Experiment gives unstrained ZnO (P63mc) a volume of 11.90 Å³/atom (293 K, diffraction).
Q: What does PBEsol give for ZnO in P42/mnm (+0.8% uniaxial strain along [001])?
A: The cell volume per atom is 12 Å³/atom.

Q: What does rigid-ion Morse (force field) give for cubic SrZn3O4 (strontium zinc oxide) in Pm-3m?
A: The cell volume per atom is 12 Å³/atom.

Q: What does r²SCAN+SOC give for tetragonal intermetallic CaIrSn in P4/nmm (+3% biaxial strain in the (001) plane)?
A: The cell volume per atom is 24 Å³/atom.

Task: estimate the PBEsol result for tetragonal intermetallic MgV2Rh3 in P4/mmm.
Answer: cell volume per atom 14 Å³/atom

Q: What does PBEsol give for cubic intermetallic ZrFeRhGa in F-43m (at 3 GPa)?
A: The cell volume per atom is 14 Å³/atom.

Task: estimate the r2SCAN result for orthorhombic intermetallic Mo2IrNi in Pmmm.
Answer: cell volume per atom 14 Å³/atom

Q: What does r²SCAN-L give for Sc2MoAl3 in R-3m?
A: The cell volume per atom is 18 Å³/atom.

Task: estimate the r2SCAN result for La2AsTe in C2/m.
Answer: cell volume per atom 32 Å³/atom